Computed values

| Formula | Space group | Case | experiment | Method | Remark | Result |
|---|---|---|---|---|---|---|
| Ni2Co4Al3 | P-3m1 | - | - | EAM (force field) | - | arithmetic mean of the Voigt and Reuss shear moduli 46.88 GPa; Hill Young's modulus E_H 127.2 GPa; elastic stiffness constant C11 243.4 GPa; elastic stiffness constant C12 113.0 GPa; elastic stiffness constant C13 92.08 GPa; elastic stiffness constant C33 251.4 GPa |
| trizinc diantimonide | C2/m | -1.2% equibiaxial strain in (010) | - | PET-MAD-S 1.6 (machine-learned potential) | - | strain-induced change in total energy 2.015 meV per atom; direction-averaged in-plane stress σ_ip (positive for tension) -1.071 GPa |
| CoNi3Ge2Si2 | Pm | - | - | MACE-MPA-0 (machine-learned potential) | without LO-TO splitting | highest-frequency Γ mode without LO–TO splitting 338 cm-1 |
| Er3Gd2Si3C | P63/mcm | - | - | PBE+U | - | cell volume per atom 22.1 A^3/atom |
| TaWCo3 | Cc | - | - | BLYP | - | N(E) within ~0.2 eV of E_F 0.800 states/eV per atom |
| BeZn5Se2Te4 | P3m1 | - | - | SCAN | doubtful: it includes the strain energy of another functional's geometry | E_form -0.54 eV per atom |
| magnesium cadmium zinc oxide MgCdZn4O6 | P3 | - | - | hybrid DFT (HSE06) | - | calculated band gap 2.56 eV |
| iridium gallium carbide Ir3GaC | Pm-3m | - | - | MACE-MPA-0 (machine-learned potential) | - | E_form 0.22 eV per atom |
| cobalt digermanide | I4/mcm | - | - | DFT (r2SCAN) | - | N(E) within ~0.2 eV of E_F 0.395 states/eV per atom |
| Si2GeC3 | Cm | +1.6% biaxial strain in the (100) plane, other dimensions held | - | DFT (r2SCAN) | doubtful | strain-induced change in total energy 9.666 meV per atom |
| CaFeNiSi2 | I-4m2 | -3% biaxial strain in the (001) plane, other dimensions held | - | rSCAN | - | N(E) within ~0.2 eV of E_F 0.374 states/eV per atom |
| Pb2GeO4 | I4/mmm | at 16 GPa | - | SevenNet-l3i5+D3(BJ) (machine-learned potential) | - | cell volume per atom 12.4 A^3/atom |
| intermetallic Re5In | Cmmm | - | - | AM05 | - | E_form 0.36 eV per atom |
| Ruddlesden-Popper barium orthostannate | - | - | volume = 16.17 Å³/atom (diffraction) | rigid-ion Morse (force field) | - | cell volume per atom 16.4 A^3/atom |
| cadmium mercury zinc telluride CdHgZn6Te8 | Cm | +3% uniaxial strain parallel to [010] | - | Stillinger-Weber (force field) | - | cell volume per atom 30.0 A^3/atom |
| B2 cadmium oxide | - | at 6 GPa | - | vdW-DF-cx | - | N(E) within ~0.2 eV of E_F 0.253 states/eV per atom; ⟨v_F⟩ 1.647 10⁵ m/s |
| PbCdSTe | R3m | +3% biaxial strain in the (0001) plane | - | DFT-PBEsol | - | cell volume per atom 26.9 A^3/atom |
| Cu | Im-3m | - | Cu (Fm-3m): volume = 11.81 Å³/atom (diffraction) | DFT-PBEsol | - | cell volume per atom 11.4 A^3/atom |
| Sc2GeSe4 | Fd-3m | - | - | DFT-PBEsol | - | E_form -1.23 eV per atom |
| intermetallic NbRuFeIn | F-43m | - | - | DFT (LDA) | - | calculated band gap 0.00 eV |
| NiSi | Pmmn | - | - | DFT-PBEsol | - | N(E) within ~0.2 eV of E_F 0.278 states/eV per atom; ⟨v_F⟩ 5.918 10⁵ m/s |
| InGa2BP4 | Pm | - | - | hybrid DFT (HSE06) | - | ρ 4.211 g/cm^3; nearest-neighbor distance averaged over all atoms 2.200 Å |
| MoPt2Cu | I4/mmm | - | - | DFT (r2SCAN) | - | E_form -0.18 eV per atom |
| intermetallic HfAu2 | I4/mmm | at 3 GPa | - | WC | - | cell volume per atom 17.9 A^3/atom |
| WAl2OF5 | I4mm | - | - | PET-OMat-S (machine-learned potential) | without LO-TO splitting | highest-frequency Γ mode without LO–TO splitting 880 cm-1 |
| Rb2LiAuH6 | I4/mmm | - | - | DFT-PBEsol | - | Debye temperature from elastic constants 224.3 K |
| tungsten tantalum sulfide W3TaS8 | P-6m2 | - | - | rev-vdW-DF2 | - | calculated band gap 0.00 eV |
| yttrium scandium aluminum nitride Y2ScAlN4 | Pmmm | - | - | PET-MAD-S 1.6 (machine-learned potential) | without LO-TO splitting | highest-frequency Γ mode without LO–TO splitting 668 cm-1 |
| magnesium zinc telluride MgZnTe2 | Pmn21 | +1% uniaxial strain parallel to [100] | - | DFT-PBEsol | - | cell volume per atom 30.6 A^3/atom |
| Cu4Sn | R-3m | - | - | TM | - | calculated band gap 0.00 eV |
| zirconium sulfide Zr3S | P6322 | - | - | DFT (r2SCAN) | - | arithmetic mean of the Voigt and Reuss shear moduli 39.70 GPa; Hill Young's modulus E_H 106.9 GPa; elastic stiffness constant C11 166.5 GPa; elastic stiffness constant C12 87.23 GPa; elastic stiffness constant C13 94.90 GPa; elastic stiffness constant C33 158.6 GPa |
| iron selenide | P63/mmc | - | - | DFT (LDA) | - | N(E) within ~0.2 eV of E_F 1.144 states/eV per atom; ⟨v_F⟩ 2.561 10⁵ m/s; spin polarization near the Fermi level -35.12 %; maximum spin magnetic moment on a single atom 1.777 μB |